V7Fe6 (R-3m) was studied in DFT (r2SCAN), where its volume equals 12.3 Å³ per atom.
AlCu2Hf2 (#127) was studied in DFT (r2SCAN), where its volume equals 16.6 Å³ per atom.
Experimentally, Na3Ce2C4O12F (P63/mmc) has a volume of 11.51 Å³/atom (diffraction). lukechangite Na3Ce2C4O12F was studied in r²SCAN+U, where its volume equals 11.5 Å³ per atom.
V2YBa2F11 (#145) was studied in r²SCAN+U, where its volume equals 14.8 Å³ per atom.
Within DFT (r2SCAN), Y2Nb3Ge4 (Pnma) is found to have a volume of 18.9 Å³ per atom.
C10H18FN7STe (#2) was studied in r²SCAN+rVV10, where its volume equals 10.0 Å³ per atom.
AlZn2Y (#63) was studied in DFT (r2SCAN), where its volume equals 18.5 Å³ per atom.
Within r²SCAN+U+rVV10, AgMoCl4 (C2/c) is found to have a volume of 24.3 Å³ per atom.